{"formula": "MoTe4W", "sg": "P-6m2, #187", "case": "under 3 GPa", "xc": "rev-vdW-DF2", "remark": "without LO-TO splitting", "highest zone-center phonon [cm-1]": 288}
{"formula": "Fe2O6SrZr", "sg": "R32, #155", "xc": "rigid-ion Morse (force field)", "remark": "without LO-TO splitting", "highest zone-center phonon [cm-1]": 848}
{"formula": "galena (PbS)", "case": "uniaxial strain ∥ [001]: -1.5%", "xc": "PBE", "remark": "without LO-TO splitting", "highest zone-center phonon [cm-1]": 86, "expt.": "unstrained PbS (Fm-3m): highest zone-centre phonon 65.04 cm⁻¹ (300 K, zone-centre TO phonon)"}
{"formula": "Ge3Hf3N8", "sg": "R3, #146", "xc": "PET-OMat-S (machine-learned potential)", "remark": "without LO-TO splitting", "highest zone-center phonon [cm-1]": 819}
{"formula": "CGa2S", "sg": "P3m1, #156", "case": "lattice parameters set to Al2CS values", "xc": "LDA", "remark": "without LO-TO splitting", "highest zone-center phonon [cm-1]": 654}
{"formula": "CCaN2", "sg": "R-3m, #166", "xc": "MACE-MPA-0 (machine-learned potential)", "remark": "without LO-TO splitting", "highest zone-center phonon [cm-1]": 2050, "expt.": "highest zone-centre phonon 2031 cm⁻¹ (powder, IR absorption)"}
{"formula": "ZrSi7C8", "sg": "P3m1", "xc": "PBEsol", "remark": "without LO-TO splitting", "highest zone-center phonon [cm-1]": 910}
{"formula": "MgSiO3", "sg": "R3c", "xc": "MACE-MPA-0 (machine-learned potential)", "remark": "without LO-TO splitting", "highest zone-center phonon [cm-1]": 823, "expt.": "MgSiO3 (R-3): highest zone-centre phonon 802 cm⁻¹ (powder, 293 K, Raman spectroscopy)"}
{"formula": "rock-salt BaTe", "sg": "Fm-3m, #225", "xc": "PET-OMat-S (machine-learned potential)", "remark": "without LO-TO splitting", "highest zone-center phonon [cm-1]": 87}
{"formula": "BaP2Pd2", "sg": "P4/mmm, #123", "xc": "PBE", "remark": "without LO-TO splitting", "highest zone-center phonon [cm-1]": 329}
{"formula": "Pb2SSe", "sg": "P4/mmm, #123", "case": "+2% axial strain along [001] at fixed cross-section", "xc": "MACE-MPA-0 (machine-learned potential)", "remark": "without LO-TO splitting", "highest zone-center phonon [cm-1]": 81}
{"formula": "AsMnPTi", "sg": "P3m1, #156", "xc": "MACE-MPA-0 (machine-learned potential)", "remark": "without LO-TO splitting", "highest zone-center phonon [cm-1]": 289}
{"formula": "AlGaP2", "sg": "P3m1, #156", "case": "uniaxial strain ∥ [0001]: +1.6%", "xc": "PBE", "remark": "without LO-TO splitting", "highest zone-center phonon [cm-1]": 422}
{"formula": "MoS4Zr", "sg": "Cm, #8", "xc": "GFN1-xTB (tight binding)", "remark": "doubtful: it relaxed to a cell whose proportions differ from the given one's by over 8%; without LO-TO splitting", "highest zone-center phonon [cm-1]": 343}
{"formula": "OsSi", "sg": "Pm-3m, #221", "xc": "MACE-MPA-0 (machine-learned potential)", "remark": "without LO-TO splitting", "highest zone-center phonon [cm-1]": 199}
{"formula": "GaIn3N4", "sg": "Pm, #6", "case": "[010], [100] shear strain component = +1.2%", "xc": "CHGNet 0.3.0 (machine-learned potential)", "remark": "without LO-TO splitting", "highest zone-center phonon [cm-1]": 504}
{"formula": "GaInN2", "sg": "P3m1, #156", "case": "under 3 GPa", "xc": "PET-OMAD-S (machine-learned potential)", "remark": "without LO-TO splitting", "highest zone-center phonon [cm-1]": 657}
{"formula": "I2Ni", "case": "2D sheet", "xc": "PBEsol", "remark": "not the ground state; without LO-TO splitting", "highest zone-center phonon [cm-1]": 174}
{"formula": "CoFeMnNi5", "sg": "Pmm2, #25", "xc": "PET-OMat-S (machine-learned potential)", "remark": "without LO-TO splitting", "highest zone-center phonon [cm-1]": 282}
{"formula": "C3HfTa2", "sg": "I4/mmm, #139", "xc": "PBEsol", "remark": "without LO-TO splitting", "highest zone-center phonon [cm-1]": 653}
{"formula": "F3Sb", "sg": "Fm-3m, #225", "xc": "LDA", "remark": "without LO-TO splitting", "highest zone-center phonon [cm-1]": 373}
{"formula": "CsH2SbO4", "sg": "P21", "xc": "MACE-MPA-0 (machine-learned potential)", "remark": "without LO-TO splitting", "highest zone-center phonon [cm-1]": 2522}
{"formula": "AuCoSe2", "sg": "R3m, #160", "xc": "PBE", "remark": "without LO-TO splitting", "highest zone-center phonon [cm-1]": 293}
{"formula": "AlAsIn2P2", "sg": "P3m1, #156", "xc": "GFN1-xTB (tight binding)", "remark": "without LO-TO splitting", "highest zone-center phonon [cm-1]": 412}